Formula, Space group, System, Functional, Result, experiment
Fe₂PtPd, P4/mmm, -, MACE-MPA-0 (machine-learned potential), shear modulus (VRH average) 78.46 GPa; modulus of elasticity (Hill average) 205.5 GPa; second-order elastic constant C11 335.9 GPa; second-order elastic constant C12 87.84 GPa; second-order elastic constant C13 143.3 GPa; second-order elastic constant C33 215.8 GPa, -
MoWTi2O8, Cm, -, PET-MAD-S 1.6 (machine-learned potential), shear modulus (VRH average) 66.60 GPa; modulus of elasticity (Hill average) 176.7 GPa; Hill-averaged Poisson ratio 0.327; v_L (polycrystal) 6.732 km/s; v_t (polycrystal) 3.416 km/s; θ_D^el 495.1 K, -
Cd₂Hg₂S₃Te, P3m1, -, MACE-MPA-0 (machine-learned potential), shear modulus (VRH average) 13.71 GPa; modulus of elasticity (Hill average) 37.04 GPa; second-order elastic constant C11 59.85 GPa; second-order elastic constant C12 34.24 GPa; second-order elastic constant C13 27.91 GPa; second-order elastic constant C33 72.50 GPa, -
In2PAs, P3m1, -, GFN1-xTB (tight binding), shear modulus (VRH average) 19.71 GPa; modulus of elasticity (Hill average) 53.32 GPa; second-order elastic constant C11 88.44 GPa; second-order elastic constant C12 48.39 GPa; second-order elastic constant C13 40.32 GPa; second-order elastic constant C33 109.1 GPa, -
InAl₃Sb₂As₂, C2, -, PET-OMAD-S+D3(BJ) (machine-learned potential), "shear modulus (VRH average) 28.77 GPa; modulus of elasticity (Hill average) 74.33 GPa; Hill-averaged Poisson ratio 0.292; hardness (Vickers, empirical estimate) 4.345 GPa; v_L (polycrystal) 4.577 km/s; v_t (polycrystal) 2.482 km/s", -
InGaS₂, P6̄m2, -, r²SCAN+D3(BJ), shear modulus (VRH average) 19.59 GPa; modulus of elasticity (Hill average) 49.34 GPa; second-order elastic constant C11 98.65 GPa; second-order elastic constant C12 30.77 GPa; second-order elastic constant C13 11.97 GPa, -
RhNi₅Al₆, P4/mmm, -, MACE-MPA-0 (machine-learned potential), shear modulus (VRH average) 77.08 GPa; modulus of elasticity (Hill average) 201.7 GPa; second-order elastic constant C11 232.6 GPa; second-order elastic constant C12 148.5 GPa; second-order elastic constant C13 145.8 GPa; second-order elastic constant C33 235.8 GPa, -
CuPt-ordered InGaAs₂, R3m, -, r²SCAN+rVV10, "shear modulus (VRH average) 35.50 GPa; modulus of elasticity (Hill average) 90.17 GPa; relative total energy (Amm2 phase taken as zero) 14.11 meV per atom; Hill-averaged Poisson ratio 0.270; hardness (Vickers, empirical estimate) 5.360 GPa", -
wurtzite indium arsenide, -, -, PET-OMAD-S+D3(BJ) (machine-learned potential), shear modulus (VRH average) 23.86 GPa; modulus of elasticity (Hill average) 63.01 GPa; second-order elastic constant C11 92.36 GPa; second-order elastic constant C12 47.68 GPa; second-order elastic constant C13 35.16 GPa; second-order elastic constant C33 105.9 GPa, "InAs (F-43m): shear modulus = 30.5 GPa (isotropic average), Young's modulus = 74 GPa"
L12 scandium trialuminide, -, -, SevenNet-l3i5 (machine-learned potential), shear modulus (VRH average) 35.26 GPa; modulus of elasticity (Hill average) 92.76 GPa; second-order elastic constant C11 142.2 GPa; second-order elastic constant C12 54.41 GPa; second-order elastic constant C44 30.44 GPa; Hill-averaged Poisson ratio 0.315, "shear modulus = 68 GPa, Young's modulus = 166 GPa (295 K), Poisson's ratio = 0.201"
titanium orthosilicate, F4̄3m, on the lattice of SnSiO4, DFT (PBEsol), shear modulus (VRH average) 31.72 GPa; modulus of elasticity (Hill average) 84.14 GPa; second-order elastic constant C11 110.6 GPa; second-order elastic constant C12 65.74 GPa; second-order elastic constant C44 40.01 GPa, -
Hf₄MoN₅, R3̄m, -, MACE-MPA-0 (machine-learned potential), shear modulus (VRH average) 111.6 GPa; modulus of elasticity (Hill average) 294.3 GPa; second-order elastic constant C11 420.3 GPa; second-order elastic constant C12 201.5 GPa; second-order elastic constant C13 207.5 GPa; second-order elastic constant C33 367.6 GPa, -